DFT results

Formula, Space group, Case, Method, Remark, V/N [Å³/atom], observed
TiTaNbIr, F-43m, "(001) biaxial strain, ε = -1.5%", WC, -, 15.7, -
HfGa2, P6/mmm, -, DFT (LDA), -, 16.6, HfGa2 (I41/amd): volume 17.36 Å³/atom (diffraction)
Zn2GeS4, I-42m, -, PET-OMat-S (machine-learned potential), -, 22.0, -
RbTaF6, Fm-3m, -, DFT-PBEsol, -, 25.8, -
Ag2GeSeTe2, Cmc21, -, DFT-PBEsol, -, 28.4, -
Ca6SeTeS4, C2, -, hybrid DFT (HSE06), -, 25.2, -
YTaN2O, Ima2, -, DFT-PBEsol, -, 12.2, -
GeSi4C, Cm, -, GFN1-xTB (tight binding), -, 18.6, -
tungsten diboride (WB2), R-3m, -, r2SCAN-L, -, 9.2, WB2 (P6/mmm): volume 8.03 Å³/atom (diffraction)
Sc3As2, R-3m, -, DFT (r2SCAN), -, 22.5, Sc3As2 (Pnma): volume 20.49 Å³/atom (diffraction)
CoPt8, I4/mmm, -, hybrid DFT (HSE06), doubtful, 14.9, -
LaTiBiO6, P312, -, hybrid DFT (HSE06), -, 14.2, -
ZrTiSe4Br4, C2, -, MACE-MPA-0+D3(BJ) (machine-learned potential), -, 26.1, -
Tl2PtIBr5, I4mm, -, SCAN+rVV10, -, 30.6, -
Zr4Sc2C3, C2/m, -, BEEF-vdW, -, 17.3, -
Hf3TiC2N2, P4/mmm, -, DFT (r2SCAN), -, 11.5, -
NbRuZn2, P4/mmm, -, HISS+SOC, -, 14.7, -
Pb2CdSnTe4, P4mm, -0.8% biaxial strain in the (110) plane, optPBE-vdW, -, 33.3, -
CsAg5Bi2, P3m1, -, HSE03, -, 29.3, -
TiTaWRu3, P3m1, -, hybrid DFT (HSE06), -, 14.9, -
PtAl3, Cmcm, -, DFT (r2SCAN), -, 14.9, -
LuS2, C2/m, -, DFT-PBEsol, -, 20.9, -
RbBrF2, R-3m, "(0001) biaxial strain, ε = -2.25%", vdW-DF-cx, -, 25.5, -
Y2Ir2Cu, Immm, -, HSEsol, -, 19.0, -
lithium thioantimonate (Li3SbS4), P-43m, "(001) biaxial strain, ε = -0.5%", r2SCAN+SOC, -, 21.6, -
InAl3P3As, Pm, -, MACE-MPA-0 (machine-learned potential), -, 22.7, -
Sc2IrNi3, R-3m, -, PET-OMat-S (machine-learned potential), -, 14.4, -
hexagonal tungsten disilicide, -, +0.8% axial strain in the [11-20] direction, DFT (r2SCAN), -, 13.4, unstrained WSi2 (I4/mmm): volume 13.48 Å³/atom (diffraction)
β-gallium oxide, C2/m, 10 GPa, PET-OMat-S (machine-learned potential), -, 10.4, "Ga2O3 (C2/m) at ambient pressure: volume 10.44 Å³/atom (273 K, diffraction)"
LaYSbSe, P2/m, -, r2SCAN+SOC, -, 29.5, -
Pb2FeNbO6, Fm-3m, -, DFT (r2SCAN), not the ground state; doubtful: two programs disagree under PBEsol, 12.8, -
InAl3N2As2, P3m1, "(11-20) biaxial strain, ε = +0.5%", PET-OMAD-S (machine-learned potential), -, 17.6, -